r2SCAN+SOC gives InGa2Ca2 in No. 71 a density of states within about 0.2 eV of the Fermi energy of 0.558 states/eV per atom.

AK13 predicts that Pt2NaSe3 in No. 166 (remark: doubtful) has a mean electronic dielectric constant ε∞ of 8.662 and a n∞ (orientational average) of 2.943.

HISS+SOC gives SnIrTe in No. 14 (-3% biaxial strain parallel to (001)) a calculated direct band gap of 1.223 eV, an E_strain of 38.82 meV per atom and a mean biaxial stress (tension positive) of -9.789 GPa.

r2SCAN gives RuBe2H6 in No. 225 a harmonic average of the effective mass of holes over crystal directions of 0.455 m_e.

SCAN predicts that Al3Fe2 in No. 164 has a density of states within about 0.4 eV of the Fermi energy of 0.455 states/eV per atom and a max. atomic spin moment ms of 2.268 Bohr magnetons.

HSE06 predicts that A15 Nb3Si has a density of states within about 0.2 eV of the Fermi energy of 1.086 states/eV per atom.

r2SCAN predicts that YPb2 in Cmcm (+0.75% biaxial strain in the (100) plane) has a maximum first-shell Y–neighbour separation r_max of 4.001 angstrom.

r2SCAN predicts that Rb2HOBr in No. 11 (uniaxial [001] strain of +1%) has an atomic volume of 27 Å3/atom.

PET-MAD-S 1.6 (machine-learned potential) predicts that Ti4Si3Pt in No. 65 has a compression modulus of 158 GPa.

PBEsol predicts that WSe3 in No. 74 has a density of 7.783 g/cm^3, an average nearest-neighbor distance of 2.466 angstrom, an a-axis lattice constant of 7.003 angstrom, a b lattice parameter of 8.690 angstrom, a c lattice constant of 5.901 angstrom and a first-shell ⟨d⟩ at the Se site of 2.465 angstrom.

HSE06 predicts that Sr2GeS4 in No. 11 has a calculated VBM–CBM gap of 3.5 eV.

r2SCAN+rVV10 gives PtMg3Si3Ge2 in No. 189 a density of states within about 0.2 eV of the Fermi energy of 0.283 states/eV per atom.

PBEsol predicts that Zn3MgSi2O8 in No. 8 has a calculated VBM–CBM gap of 2.6 eV.

r2SCAN+D3(BJ) gives Al4N2PAs in I-42m an atomic volume of 15 Å3/atom.

PBEsol gives zinc-blende BiIn a θD from the mean sound velocity of 139.5 K. Measurements on BiIn (P4/nmm) find a Debye temperature of 120 K (single crystal, calorimetric, adiabatic heat-pulse calorimetry).

r2SCAN gives Ni6TiP4 in No. 187 an atomic volume of 12 Å3/atom.

PBEsol gives Ag2KCl3 in No. 71 a mean electronic dielectric constant ε∞ of 3.819 and a n∞ (orientational average) of 1.954.

HSE06 predicts that antiperovskite Mg3NAs (P = 10 GPa) has an atomic volume of 14 Å3/atom.

PBEsol gives La7Al in Fm-3m (on the lattice of La7In) a density of states within about 0.2 eV of the Fermi energy of 1.267 states/eV per atom.

HSE06 gives GeSi3 in No. 10 (-1% biaxial strain parallel to (010)) a calculated direct band gap of 0.710 eV, an E_strain of 2.834 meV per atom and a mean biaxial stress (tension positive) of -2.215 GPa.

MACE-MPA-0 (machine-learned potential) gives V3Ta2C2N3 in No. 187 an elastic constant C44 of 52.15 GPa, a ν_VRH of 0.343, a polycrystalline longitudinal sound velocity of 6.394 km s⁻¹, a transverse elastic wave velocity in the polycrystal of 3.127 km s⁻¹ and a θD from the mean sound velocity of 485.6 K.

OFR2 predicts that L12 AuPd3 has an atomic volume of 15 Å3/atom.

PET-OMat-S (machine-learned potential) predicts that AlAuLaSi2 in No. 107 has a compression modulus of 91 GPa.

MACE-MPA-0 (machine-learned potential) gives GaAuYMg in No. 216 (remark: without LO-TO splitting) a highest phonon wavenumber at q = 0 (without LO–TO splitting) of 188 1/cm.